First-principles data

When PbC2O4 (P-1, no. 2) is calculated with a fit to the RPA's screening (on r2SCAN's bands), the inverse range of the screening is 1.34 Å⁻¹. We ran r2SCAN on NbSbO4 (Pbcn) and found that its volume is 13.9 Å³/atom. Experimentally, NbSbO4 (Pna21) has a volume of 13.47 Å³/atom (diffraction).